Calculated properties

Crystal  Symmetry  System  expt.  Method  Remark  Result
CdZnSe2  P3m1  -  CdZnSe2 (alloy, F-43m): band gap 2.1 eV (experimental value quoted from Adachi's 2009 compilation)  HSE06@PBE  -  calculated VBM–CBM gap 1.5 eV
bcc Ta  -  -  a = 3.303 Å (body-centered cubic, 293 K), density 16.69 g/cm³ (298 K)  DFT (PBEsol)  -  a-axis length 3.284 Å; mass density 16.96 g/cm3; avg. NN distance rNN 2.844 Å; min. internuclear distance 2.844 Å
MnAlGe  -  (001) film, about 12 Å thick, with Mg for the outermost Al  -  DFT (PBE)  -  density of states within about 0.2 eV of the Fermi energy 0.403 states/eV per atom; spin polarization P close to the Fermi level 5.11 %; largest local spin magnetic moment μ_spin 2.176 Bohr magnetons
NiTeSe  P3m1  (11-20) surface, 9.2 Å film  -  DFT-LDA  doubtful: it includes the strain energy of another functional's geometry  surface energy γ 1.0 J/m2
BaPbSr2Ti4O12  P4/mmm  -  -  AM05  doubtful: it includes the strain energy of another functional's geometry  E_mix (ref. BaSrTi2O6 and PbSrTi2O6, both P4/mmm) 0.251 meV atom⁻¹
HfTiSe4  P-3m1  neutral O_i defect, 24-atom supercell  -  PBE+D3(BJ)  -  density of states within about 0.4 eV of the Fermi energy 0.165 states/eV per atom
zinc-blende SiGe  F-43m  (110) surface, 15.8 Å film, hydrogen-capped  -  DFT (r2SCAN)  -  VBM depth below vacuum 4.6 eV
α-SnO  P4/nmm  -  formation enthalpy -285.8 kJ/mol, or -1.481 eV/atom (298 K, Barin thermochemical tables)  SevenNet-l3i5 (machine-learned potential)  doubtful: it includes the strain energy of another functional's geometry  formation energy from the elements -1.3 eV per atom
CoCu  C2/m  (100) facet, 16.2 Å thin film  -  DFT (PBEsol)  -  avg. NN distance rNN 2.399 Å; film thickness measured between the outermost atomic centers 14.31 Å; min. internuclear distance 2.341 Å
Bi4Te3S3  -  two-dimensional structure  -  PBE+rVV10L  doubtful: it includes the strain energy of another functional's geometry  mixing energy relative to isostructural Bi2Te3 and Bi2S3 sheets 41.91 meV atom⁻¹
Y3Sc4N7  R3m  Al_Y defect (site 3 of 3), 1 of 9 replaced  -  DFT (r2SCAN)  -  ΔE_sub 2.4 eV
PNbS4  I-4  (100) facet, 8.4 Å thin film  -  hybrid DFT (HSE06)  doubtful: the cells may differ in a second way, such as a distortion that only some of them made, so their differences needn't come from the stated change  VBM depth below vacuum 6.3 eV